Simulation summary

Experiment gives Mg3Al2Si3O12 (Ia-3d) a band gap of 8.7 eV (pyrope, 300 K, normal-incidence specular reflectance). When Mg3Al2Si3O12 (Ia-3d) is calculated with r2SCAN, the calculated energy band gap is 6.07 eV.

Experimentally, YFe2 (Fd-3m) has a saturation moment per atom of 1 μB (10 K, saturation magnetisation). We ran r2SCAN on C15 YFe$_{2}$ and found that its magnetization M is 1.22 μB/atom.

We ran r2SCAN with independent particles and HSE06's gap, where absorption reaches 1 per μm on defect chalcopyrite ZnGa$_{2}$S$_{4}$ (geometry: r2SCAN) and found that its calculated optical (excitonic) gap is 3.57 eV.

We ran HSE06 on BaCuB$_{2}$O$_{5}$ (C2) and found that its calculated lowest direct bandgap is 4.25 eV.

When B2 RuGa is calculated with SCAN, the local spin moment on Ru is 0.00 μ_B.

We ran PBEsol, harmonic, on the crystal relaxed again in that on InTe (Fm-3m) and found that its ω$_{TO}$(Γ) is 89.2 cm-1.

Experimentally, Cd3P2 (P42/nmc) has a band gap of 0.5 eV (bulk). When alpha-Cd$_{3}$P$_{2}$ (geometry: r2SCAN) is calculated with B3LYP, the calculated lowest direct bandgap is 0.92 eV.

Measurements on CuWO4 (P-1) find an ordered moment of 0.67 μB (triclinic cuproscheelite, for Cu). When triclinic CuWO$_{4}$ is calculated with MS2, the local spin moment on Cu is 0.70 μ_B.

When NiAl (Pm-3m) is measured, the formation enthalpy is -118 kJ/mol. We ran optB86b-vdW on B2 NiAl (Pm-3m) and found that its E$_{form}$ is -0.66 eV atom⁻¹.

When NiO (Fm-3m) is measured, the formation enthalpy is -239.7 kJ/mol, or -1.242 eV/atom (298 K, Kubaschewski thermochemical tables). We ran revPBE+D3 on rocksalt NiO (remark: D3 may have made this false) and found that its E$_{form}$ is -0.58 eV atom⁻¹.

Measurements on CdSe (F-43m) find a = 6.04 Å (zincblende). When zincblende CdSe (F$\bar{4}$3m) is calculated with HSE06, the a-axis length is 6.145 Å.

When Tl$_{2}$SeO$_{4}$ (Pnma) is calculated with r2SCAN+rVV10, the second-order elastic constant C$_{33}$ is 39.3 GPa, the second-order elastic constant C$_{44}$ is 7.4 GPa and the second-order elastic constant C$_{66}$ is 12.2 GPa.

When TiAl (γ, P4/mmm) is measured, the bulk modulus is 110 GPa (298 K). We ran revTPSS on γ-TiAl (P4/mmm) and found that its bulk elastic modulus is 122 GPa.

In experiments on Fe2O3 (R-3c), the C33 is 299.2 GPa (single crystal, 298 K, ultrasonic), the C44 is 85 GPa (α, 300 K) and the C66 is 93.5 GPa (hematite, single crystal). When alpha-Fe$_{2}$O$_{3}$ is calculated with vdW-DF2, the second-order elastic constant C$_{33}$ is 235 GPa, the second-order elastic constant C$_{44}$ is 51.0 GPa and the second-order elastic constant C$_{66}$ is 67.2 GPa.

We ran r2SCANh on orthorhombic perovskite NdGaO$_{3}$ and found that its E$_{form}$ is -2.96 eV atom⁻¹.

Experiment gives RbCl (Fm-3m) a highest zone-centre phonon of 118 cm⁻¹ (film, far-infrared transmission). When rocksalt RbCl (Fm$\bar{3}$m) is calculated with PBE (remark: without LO-TO splitting), the highest phonon wavenumber at q = 0 (without LO–TO splitting) is 102 cm-1.